Relaxed structures from a DFT study of interstitial Ni in NbO2 (I41/a)

They can include metastable forms and reference structures, such as a clean host or a free molecule. Learned potentials proposed many of the starting structures, and made any amorphous part.

A periodic cell (Nb32NiO64), relaxed in HSE06 with forces of up to 0.10 eV/Å left:
97
Lattice="-6.8629 -6.8629 -2.9952 -6.8629 6.8629 -2.9952 0 0 -11.981" pbc="T T T"
O -11.976 0.184 -16.416
O -10.604 -1.726 -14.942
O -10.08 1.713 -14.905
O -7.025 1.735 -14.931
Nb -8.697 -1.746 -14.819
Nb -5.086 -1.57 -13.675
Nb -8.543 1.909 -13.626
Nb -5.126 5.002 -13.638
O -8.499 -3.293 -13.462
O -8.51 -0.219 -13.48
O -5.111 0.327 -13.483
O -5.126 3.098 -13.459
O -8.532 3.798 -13.481
O -5.11 -3.618 -13.431
O -11.925 0.327 -13.401
Nb -12.036 -1.625 -13.307
Nb -8.303 -1.781 -12.17
Nb -1.828 -1.703 -12.17
Nb -5.268 -5.141 -12.13
Ni -10.26 0.004 -12.069
O -7.17 -5.173 -11.953
O -10.453 -1.916 -11.995
O -6.441 -1.728 -11.996
O -3.722 -1.719 -11.969
O -7.175 1.702 -12
O -3.213 1.72 -12.022
O -6.499 5.167 -11.977
O -9.918 1.883 -11.941
Nb -5.256 1.703 -11.82
Nb -8.422 5.168 -11.808
Nb -1.678 1.56 -10.685
O -8.649 -0.322 -10.586
O -5.152 -3.751 -10.497
O -8.531 -3.08 -10.498
O -1.684 -0.335 -10.475
O -5.124 0.177 -10.537
O -5.155 3.224 -10.516
O -8.507 3.631 -10.51
O -12.086 0.202 -10.435
Nb -8.595 -4.994 -10.319
Nb -5.105 -1.855 -10.306
Nb -8.527 1.629 -10.287
O -6.678 -1.656 -9.057
Nb -4.98 1.698 -9.15
O -7.115 -5.07 -8.965
O -10.615 -1.694 -9.004
O -3.585 -1.708 -9.008
O -10.068 1.724 -9
O -3.075 1.707 -9
O -7.018 1.694 -8.929
O -6.677 5.119 -8.934
Nb -8.701 -1.697 -8.817
Nb -5.137 -5.042 -8.733
Nb -5.144 -1.58 -7.667
Nb -8.567 1.88 -7.651
Nb -5.143 5.021 -7.632
O -8.602 -3.217 -7.48
O -8.587 -0.168 -7.463
O -1.674 -0.172 -7.505
O -11.994 0.331 -7.492
O -5.128 0.351 -7.467
O -5.161 3.095 -7.501
O -8.574 3.783 -7.479
O -5.182 -3.507 -7.34
Nb -11.987 -1.563 -7.305
Nb -8.423 -1.696 -6.18
Nb -1.852 -1.703 -6.16
Nb -5.286 -5.119 -6.144
O -3.27 1.766 -6.058
O -7.26 -5.127 -6.026
O -6.528 -1.662 -5.958
O -3.743 -1.687 -5.977
O -9.945 1.72 -5.985
O -7.215 1.722 -5.988
O -6.505 5.141 -5.994
O -10.463 -1.705 -5.941
Nb -11.851 1.709 -5.793
Nb -5.295 1.724 -5.829
Nb -8.413 5.149 -5.82
Nb -1.773 1.57 -4.649
O -5.126 -3.762 -4.475
O -8.558 -3.073 -4.506
O -8.567 -0.331 -4.464
O -1.716 -0.328 -4.502
O -5.136 0.202 -4.518
O -5.141 3.266 -4.537
O -8.561 3.617 -4.521
Nb -8.548 -4.989 -4.353
Nb -5.13 -1.858 -4.341
Nb -8.566 1.576 -4.306
Nb -5.007 1.733 -3.188
O -7.008 -5.145 -3.063
O -3.585 -1.713 -3.062
O -6.638 -1.729 -3.009
O -3.096 1.735 -2.97
O -6.653 5.15 -2.951
O -1.696 -0.18 -1.535

A periodic cell (Nb32NiO64, charge -2, net moment 2 μB), relaxed in HSE06:
97
Lattice="-6.8629 -6.8629 -2.9952 -6.8629 6.8629 -2.9952 0 0 -11.981" pbc="T T T"
O -12.025 0.174 -16.445
Nb -8.617 5.073 -15.219
O -10.647 -1.692 -14.964
O -7.049 1.71 -14.95
O -10.137 1.718 -14.943
Nb -8.743 -1.638 -14.821
Nb -8.502 -5.168 -13.669
Nb -5.185 -1.581 -13.663
Nb -8.596 1.873 -13.674
Nb -5.132 5.017 -13.664
O -8.519 -3.157 -13.504
O -12.039 0.324 -13.495
O -5.169 0.35 -13.457
O -5.154 3.091 -13.485
O -8.567 3.767 -13.467
O -5.177 -3.603 -13.442
O -8.566 -0.133 -13.408
Nb -12.043 -1.578 -13.288
Nb -5.3 -5.149 -12.151
Nb -8.452 -1.678 -12.147
O -7.207 -5.138 -11.962
O -3.804 -1.816 -12
O -10.499 -1.721 -11.955
O -6.548 -1.726 -11.96
O -9.976 1.717 -11.99
O -7.257 1.758 -11.969
O -6.529 5.161 -12.012
Nb -5.37 1.772 -11.854
O -3.269 1.796 -11.943
Nb -11.873 1.673 -11.804
Nb -8.442 5.155 -11.833
Ni -3.473 -0.038 -11.221
O -1.637 -0.369 -10.593
O -8.599 -3.094 -10.522
O -8.606 -0.317 -10.477
O -5.296 0.204 -10.502
O -5.225 3.286 -10.541
O -8.595 3.632 -10.52
O -5.188 -3.843 -10.444
O -12.022 0.163 -10.431
Nb -8.586 -4.991 -10.313
Nb -5.192 -1.917 -10.285
Nb -8.614 1.584 -10.296
Nb -5.001 1.75 -9.159
O -7.069 -5.166 -9.007
O -10.627 -1.752 -9.026
O -6.747 -1.763 -9.018
O -3.598 -1.717 -9.049
O -7.076 1.757 -8.986
O -3.1 1.766 -9.02
O -10.128 1.731 -8.946
O -6.706 5.159 -8.925
Nb -8.691 -1.727 -8.786
Nb -5.144 -1.601 -7.694
Nb -8.597 1.872 -7.651
O -1.727 -0.163 -7.557
O -5.169 0.379 -7.57
Nb -5.161 4.997 -7.638
O -5.173 -3.655 -7.503
O -8.584 -0.191 -7.462
O -11.978 0.322 -7.502
O -5.165 3.072 -7.499
O -8.594 3.781 -7.505
O -8.591 -3.265 -7.411
Nb -11.944 -1.572 -7.349
Nb -5.312 -5.154 -6.162
Nb -1.867 -1.692 -6.187
Nb -8.414 -1.715 -6.139
O -7.211 -5.14 -5.981
O -6.506 -1.71 -5.994
O -3.762 -1.694 -6.004
O -9.97 1.701 -6.026
O -7.208 1.683 -6.026
O -3.26 1.707 -6.041
O -6.466 5.134 -5.966
O -10.453 -1.75 -5.941
Nb -11.896 1.718 -5.808
Nb -5.309 1.692 -5.848
Nb -8.441 5.154 -5.823
Nb -1.741 1.588 -4.675
O -5.141 0.171 -4.553
O -8.559 3.533 -4.642
O -5.12 -3.758 -4.528
O -8.585 -0.325 -4.527
O -1.727 -0.31 -4.48
O -5.123 3.217 -4.543
O -8.579 -3.048 -4.449
Nb -8.566 -5.012 -4.313
Nb -5.149 -1.867 -4.321
Nb -8.6 1.617 -4.329
Nb -5.014 1.701 -3.198
O -6.964 -5.114 -3.111
O -6.693 -1.675 -3.046
O -3.652 -1.703 -2.979
O -3.122 1.713 -2.974
O -6.607 5.042 -3.046
O -1.7 -0.185 -1.5
